Computed values

With DFT (r2SCAN), we obtain for CaCuBi (space group #194) an enthalpy of formation of -0.6 eV/atom. With vdW-DF-cx, we obtain for orthorhombic Ca2Si an enthalpy of formation of -0.5 eV/atom. Experimentally, it has a formation enthalpy of -168 kJ/mol (powder, 298 K, Knudsen effusion mass spectrometry and microbalance). With DFT (r2SCAN), we obtain for PrU2O6 (space group #164) a shear modulus of elasticity of 82 GPa and an E-modulus of 214 GPa. Calculations on 4H-SiC (space group #186) with DFT (r2SCAN) yield an enthalpy of formation of -0.3 eV/atom. As measured, it has a formation enthalpy of -66.6 kJ/mol (4H). Calculations on BiZn2VO6 (space group P-1) with r2SCAN+rVV10 yield a crystal density of 6.33 g/cm3, an E_hull (compound itself excluded from the hull) of 9 meV atom⁻¹ and a cohesive energy E_c of 4.75 eV/atom. With DFT (r2SCAN), we obtain for RbCuPdSe5 (space group P21/m) a magnetic moment per atom of 0.0 μB/atom. Calculations on MgHfN2 (space group #141) with DFT (r2SCAN) yield a crystal density of 8.59 g/cm3, an E_hull (compound itself excluded from the hull) of -158 meV atom⁻¹ and a cohesive energy E_c of 6.09 eV/atom. Calculations on K2LiNbSe4 (space group #70) with an independent-particle absorption spectrum (r2SCAN+rVV10, shifted to HSE06's gap) yield a calculated blueshift of the optical absorption onset from the electronic band gap of 0.16 eV, a double refraction for 589 nm light of 0.156 and a n(589 nm) of 2.45. With hybrid DFT (HSE06), we obtain for CdI2-type SnSe2 a calculated energy gap of 1.3 eV. Experimentally, SnSe2 (P-3m1) has a band gap of 1.21 eV (1T layered hexagonal (trigonal), 77.6 K, scanning tunneling spectroscopy). With DFT (r2SCAN), we obtain for Ti2VIn (space group #63) (remark: the magnetic order is undecided) a magnetic moment per atom of 0.5 μB/atom. Calculations on Zn2AlO2N (space group #36) with hybrid DFT (HSE06) yield an average volume per atom of 11 Å³ per atom. With r2SCAN+rVV10, we obtain for cerussite (PbCO3) (space group Pnma) a magnetic moment per atom of 0.0 μB/atom.